1. rutile germania in P4₂/mnm, tetragonal, (001) face, 8.7 Å film: MS2 (remark: doubtful: it includes the strain energy of another functional's geometry) specific surface energy 2.28 J/m²
2. As1 Cl1 In1 Lu1, point defect In_Lu× in a sheet, 36-atom cell: HSE06+D4 VBM depth below vacuum 5.30 eV
3. BaCa2F6 in C2/m: PET-MAD-S 1.6+D3(BJ) (machine-learned potential) cell volume per atom 15.3 Å³/atom
4. rock-salt ScN in Fm-3m: r2SCAN+rVV10 theoretical VBM–CBM gap 0.31 eV; vs expt.: band gap 0.9 eV
5. lithium vanadium oxyfluoride, slab cut parallel to the (100) plane, about 9 Å thick (on the ordered crystal's own axes), with Ni for the outermost V: DFT-LDA density of electronic states g(E) within roughly 0.2 eV on either side of the Fermi level 0.369 states/eV per atom, spin polarization around the Fermi energy -8.74 %, maximum spin magnetic moment on a single atom 1.034 Bohr magnetons
6. O4 Sn3 Zn1 in I4mm, tetragonal, freestanding sheet, 1 layer: PBE+D3(BJ) (remark: doubtful) VBM depth below vacuum 5.27 eV
7. Co6 Pd1 in C2/m, monoclinic, (100) face, 11.7 Å film: GGA-PBEsol density of electronic states g(E) within roughly 0.2 eV on either side of the Fermi level 1.184 states/eV per atom, spin polarization around the Fermi energy -78.86 %, maximum spin magnetic moment on a single atom 1.967 Bohr magnetons
8. Ir2 Ni1 Ru1 Si8 in Pmmm, orthorhombic: r²SCAN cell volume per atom 14.5 Å³/atom
9. B2 CoFe in Pm-3m, cubic: SevenNet-0 (machine-learned potential) cell volume per atom 11.5 Å³/atom; vs expt.: volume 11.66 Å³/atom (diffraction)
10. Mo6GaAl in Pm-3, neutral Al-on-Ga antisite, 32-atom cell, from the pure elements: SevenNet-l3i5 (machine-learned potential) formation energy E_f -0.27 eV
11. Ba1 Sn2 Zn2, slab cut parallel to the (100) plane, about 7 Å thick: WC electron work function 3.63 eV
12. C1 N2 Zr3 in Immm, orthorhombic, (010) face, 9.2 Å film: DFT-LDA electron work function 2.67 eV
13. 2H-NbS2 in P63/mmc: r²SCAN (remark: doubtful: it includes the strain energy of another functional's geometry) enthalpy of formation -1.21 eV per atom; vs expt.: NbS2 (phase not stated): formation enthalpy -356 kJ/mol (298.15 K)
14. Hf4ZrS10 in C2/m, sheet, 2 layers: r2SCAN+rVV10 E_vac − E_CBM 5.26 eV
15. Co2ZrSi2 in I4/mmm, (100) surface, 9.3 Å film: GGA-PBE electron work function 4.25 eV
16. ordered SrBiO₂Br₀.₅Cl₀.₅ in Amm2, orthorhombic: GGA-PBE theoretical VBM–CBM gap 3.24 eV
17. Hf1 Ni1 P1 Zr1 in P2₁/m, monoclinic, (010) face, 7.2 Å film: GGA-PBEsol density of electronic states g(E) within roughly 0.2 eV on either side of the Fermi level 0.857 states/eV per atom
18. C3 Hf2 Zr2 in R3m, rhombohedral: GGA-PBE (remark: doubtful: it includes the strain energy of another functional's geometry) enthalpy of formation -0.85 eV per atom
19. Ge1 O6 Si2 in C2, monoclinic: rigid-ion Morse (force field) cell volume per atom 13.7 Å³/atom
20. NaInSeTe in C2/m, (100) surface, 4.0 Å film: GGA-PBEsol mean nearest-neighbor separation 2.788 Å, z_max − z_min of the slab's atomic positions 2.957 Å, minimum atomic pair distance r_min 2.627 Å
21. WSSe in R3m, sheet, 2 layers: DFT-LDA (remark: doubtful) VBM depth below vacuum 4.54 eV
22. zirconium dioxide, slab cut parallel to the (010) plane, about 8 Å thick, with Ti for the outermost Zr: GGA-PBE VBM depth below vacuum 5.06 eV
23. Ge3Si3C2 in R3m, neutral Si-on-Ge antisite (next to 4 Si), 32-atom cell: GFN1-xTB (tight binding) density of electronic states g(E) within roughly 0.4 eV on either side of the Fermi level 0.184 states/eV per atom
24. ordered AgCoAl₀.₅Ga₀.₅O₃ in Pmm2, orthorhombic: CHGNet 0.3.0 (machine-learned potential) (remark: not the ground state; doubtful: it relaxed to a cell whose proportions differ from the given one's by over 8%) Debye temperature (elastic) 221.2 K
25. AuAg2 in P-3m1, (10-11) surface, 7.2 Å film: GGA-PBE mean nearest-neighbor separation 2.906 Å, z_max − z_min of the slab's atomic positions 4.873 Å, minimum atomic pair distance r_min 2.892 Å
26. Al1 Ga1 O3 in P1, triclinic, point defect V_O× (site 5 of 6), 30-atom cell, from the pure elements: SevenNet-0 (machine-learned potential) formation energy E_f 5.17 eV
27. Cd1 Pb1 Sn1 Te3 in P3m1, trigonal: GGA-PBEsol density of electronic states g(E) within roughly 0.2 eV on either side of the Fermi level 0.114 states/eV per atom, G_Hill 19.96 GPa, Young's modulus E in the Hill approximation 52.78 GPa, elastic stiffness coefficient c11 76.68 GPa, elastic stiffness coefficient c12 33.30 GPa, elastic stiffness coefficient c13 39.78 GPa
28. L10 NiFe in P4/mmm, tetragonal, (101) face, 6.2 Å film: r2SCAN+rVV10 magnetization M 1.82 Bohr magnetons per atom
29. Hf2 I1 N3 Zn1 in P4/mmm, tetragonal: r²SCAN (remark: doubtful) density of electronic states g(E) within roughly 0.4 eV on either side of the Fermi level 0.183 states/eV per atom
30. Cd5S3SeTe in R3m, (11-20) surface, 8.5 Å film: GGA-PBEsol specific surface energy 0.31 J/m²
31. α-germanium telluride, (11-20) face, 8.4 Å film: DFT-LDA VBM depth below vacuum 4.87 eV
32. ordered Sn₀.₂₅Si₀.₇₅S₀.₂₅Se₁.₇₅ in P1, triclinic: GGA-PBEsol effective mass of electrons 1.16 mₑ